PET-MAD-S 1.6 (machine-learned potential) gives Sc2HfAu2 in P-3m1 a lowest optical phonon at the zone centre (negative if imaginary) of 69.07 cm⁻¹.
DFT (LDA) predicts that beta-Cu2HgI4 in I-42m (+3% uniaxial strain along [001], other dimensions held) has a calculated smallest direct gap of 0.555 eV. In experiments on Cu2HgI4 (I-42m), the band gap is 1.96 eV (film, optical measurement).
DFT (PBEsol) predicts that MgHg2ZnTe4 in Pmm2 (remark: without LO-TO splitting) has a highest zone-center phonon frequency of 248 cm-1.
DFT (PBEsol) predicts that TiAuZnGa in Pmmm has a transverse speed of sound in a polycrystal of 2.357 km/s and an elastic Debye temperature of 316.1 K.
DFT (PBEsol) gives Cd2Zn3S3Se2 in R3m (remark: without LO-TO splitting) a highest zone-center phonon frequency of 331 cm-1.
MS0 gives AuGa in P21/m (on the lattice of AuSn) a density of states within about 0.2 eV of the Fermi level of 0.335 states/eV per atom and a mean Fermi velocity of 9.654 10⁵ m/s.
r2SCAN+D3(BJ) predicts that PbCdBr2I2 in C2/m (remark: without LO-TO splitting) has a highest zone-center phonon frequency of 136 cm-1.
optB86b-vdW predicts that LuAl in Pm-3m (-0.8% uniaxial strain along [001]) (remark: without LO-TO splitting) has a highest zone-center phonon frequency of 235 cm-1.
GW (G₀W₀@r2SCAN) predicts that In2Ga4PAs5 in Pmm2 has a calculated band gap of 1.08 eV.
MACE-MPA-0 (machine-learned potential) gives Cs2AgIrCl6 in Fm-3m a longitudinal speed of sound in a polycrystal of 2.895 km/s, a transverse speed of sound in a polycrystal of 1.634 km/s and an elastic Debye temperature of 177.2 K.
BEEF-vdW predicts that Ge3STe2 in Cm has a hole mass (harmonic mean over directions) of 0.360 m_e.
rVV10 predicts that Sn3H12GaN in R3m (remark: doubtful: two programs disagree under rVV10) has a lowest optical phonon at the zone centre (negative if imaginary) of -62.18 cm⁻¹.